Computed values

Compound, Space group, System, Functional, Remark, Theoretical band gap E_g [eV], experimental value
TiSi₂O₆, "C2, monoclinic", +2% uniaxial deformation along [010], GW (G0W0@PBE), -, 7.2, -
CsAsI₄, "Cmmm, orthorhombic", -, HSE06@PBE, -, 1.8, -
Cs₂SeBr₃I₃, "R3m, rhombohedral", -, HSE06@PBE, -, 1.9, -
NaSr₃BiO₆, "R-3c, rhombohedral", +2.4% uniaxial deformation along [1-100], PBE0@PBE, -, 3.9, -
InGa₂AlAs₄, "Cm, monoclinic", +0.75% uniaxial deformation along [001], DFT (LDA), -, 0.4, -
HfSnSe₄, -, "ultrathin sheet, both in-plane lattice constants changed by -0.5%", DFT (PBEsol), -, 0.0, -
CuIn₂PS₂, "I-4m2, tetragonal", at 3 GPa, DFT (PBEsol), doubtful: the gap is so narrow that the bands may be crossed or inverted, 0.0, -
Ni₂Ge, "P6₃/mmc, hexagonal", at 4.5 GPa, DFT (r2SCAN), -, 0.0, -
WMoSe₄, "P3m1, trigonal", -, vdW-DF-cx, -, 0.0, "Mo0.5W0.5Se2 (monolayer, P63/mmc): optical gap 1.57 eV (monolayer, 300 K, photoluminescence)"
hexagonal BN, -, -2% uniaxial deformation along [11-20], rev-vdW-DF2, -, 3.6, "unstrained BN (hexagonal, P63/mmc): band gap 6.0 eV (direct)"
NaCuTaNbO₆, "R3, rhombohedral", -, optB86b-vdW, -, 0.9, -
pyrochlore Lu₂Ti₂O₇, -, "biaxially strained by -3% in the (001) plane, cell otherwise fixed", hybrid DFT (HSE06), -, 4.0, -
SrFe₂P₄O₁₄, "P-1, triclinic", spin polarization neglected, PBEsol0, -, 0.0, -
BaNi₂AsSb, "I4mm, tetragonal", +1.5% uniaxial deformation along [001], DFT (PBEsol), -, 0.0, -
SnPbGe₂Se₄, "Pm, monoclinic", +1.5% (001) biaxial strain, HSE03, -, 1.0, -
rutile (TiO₂), -, constrained to the VO₂ lattice, DFT (r2SCAN), -, 2.3, "unstrained TiO2 (rutile, P42/mnm): band gap 3.1 eV (nominal reported gap)"
AgInW2O8, P2, -, WC, -, 1.3, AgInW2O8 (phase not stated): band gap 3.12 eV
cubic CaHfO₃, -, at 1.5 GPa, HSEsol, -, 5.2, -
Mo₂VN₃, "P-3m1, trigonal", at 1.5 GPa, DFT (PBEsol), -, 0.0, -
TiV₃Co₄Si₄, "Pm, monoclinic", -0.8% uniaxial deformation along [100], DFT (PBEsol), -, 0.0, -
LaLuTaNbO₈, "P2, monoclinic", +2% (010) biaxial strain, AM05, -, 3.4, -
InAlSb2, P3m1, -, GW (G0W0@PBE), -, 1.0, -
CuAgBr2, P-4m2, -, GW (G0W0@PBE), -, 1.1, -
ScPS₄, "I-4, tetragonal", -, DFT (LDA), -, 1.1, -